DFT results

When Heusler NbNi2Ga in Fm-3m is calculated with DFT (PBEsol) (remark: without LO-TO splitting), the maximum zone-center phonon frequency (no LO-TO splitting) is 200 cm⁻¹.

Experiment gives SnO2 (P42/mnm) a highest zone-centre phonon of 773 cm⁻¹ (rutile (cassiterite), Raman). We ran AM05 on rutile SnO2 in P42/mnm, no. 136 (remark: without LO-TO splitting) and found that its maximum zone-center phonon frequency (no LO-TO splitting) is 719 cm⁻¹.

When rhombohedral LaAlO3 in R-3c, no. 167 (pressure: 3 GPa) is calculated with DFT (PBEsol) (remark: without LO-TO splitting), the maximum zone-center phonon frequency (no LO-TO splitting) is 773 cm⁻¹.

When hexagonal close-packed Re (under biaxial strain of -2.4% in the (0001) plane) is calculated with DFT (PBEsol) (remark: without LO-TO splitting), the maximum zone-center phonon frequency (no LO-TO splitting) is 130 cm⁻¹.

When TaVW2 in P4/mmm, no. 123 is calculated with r2SCAN meta-GGA (remark: without LO-TO splitting), the maximum zone-center phonon frequency (no LO-TO splitting) is 268 cm⁻¹.

When AlN (F-43m) is measured, the highest zone-centre phonon is 646 cm⁻¹ (film, infrared spectroscopic ellipsometry). When wurtzite AlN in P63mc is calculated with DFT (PBEsol) (remark: without LO-TO splitting), the maximum zone-center phonon frequency (no LO-TO splitting) is 715 cm⁻¹.

In the lab, CsF (Fm-3m) shows a highest zone-centre phonon of 127 cm⁻¹ (film, far-infrared transmission). We ran DFT (PBEsol) on rock salt CsF (remark: without LO-TO splitting) and found that its maximum zone-center phonon frequency (no LO-TO splitting) is 119 cm⁻¹.

We ran PET-MAD-S 1.6 (machine-learned potential) on CaSiF6 in Fm-3m, no. 225 (remark: without LO-TO splitting) and found that its maximum zone-center phonon frequency (no LO-TO splitting) is 712 cm⁻¹.

We ran MACE-MPA-0 (machine-learned potential) on CsCl-type TiRu (under biaxial strain of +1% in the (001) plane) (remark: without LO-TO splitting) and found that its maximum zone-center phonon frequency (no LO-TO splitting) is 202 cm⁻¹.

We ran revPBE on Pb2SSe in P3m1, no. 156 (remark: without LO-TO splitting) and found that its maximum zone-center phonon frequency (no LO-TO splitting) is 189 cm⁻¹.

When InAlN2 in R3m, no. 160 (under biaxial strain of -1.6% in the (0001) plane) is calculated with DFT (PBEsol) (remark: without LO-TO splitting), the maximum zone-center phonon frequency (no LO-TO splitting) is 731 cm⁻¹.

Experimentally, AlAs (F-43m) has a highest zone-centre phonon of 363 cm⁻¹ (zinc blende, Raman). We ran r²SCAN+D3(BJ) on AlAs (remark: without LO-TO splitting) and found that its maximum zone-center phonon frequency (no LO-TO splitting) is 365 cm⁻¹.

Measurements on unstrained GaAs (F-43m) find a highest zone-centre phonon of 268.2 cm⁻¹ (far-infrared ellipsometry). When zinc-blende GaAs in F-43m (-1.2% uniaxial strain along [110]) is calculated with DFT-LDA (remark: without LO-TO splitting), the maximum zone-center phonon frequency (no LO-TO splitting) is 276 cm⁻¹.

When In3AlSb4 in P-43m, no. 215 is calculated with DFT (PBEsol) (remark: without LO-TO splitting), the maximum zone-center phonon frequency (no LO-TO splitting) is 290 cm⁻¹.

When InYNAs in P3m1, no. 156 is calculated with DFT (PBEsol) (remark: without LO-TO splitting), the maximum zone-center phonon frequency (no LO-TO splitting) is 468 cm⁻¹.

When CoCuGa2 in Fm-3m, no. 225 (in the unit cell of CoCuAl2) is calculated with PET-OMat-S (machine-learned potential) (remark: without LO-TO splitting), the maximum zone-center phonon frequency (no LO-TO splitting) is 205 cm⁻¹.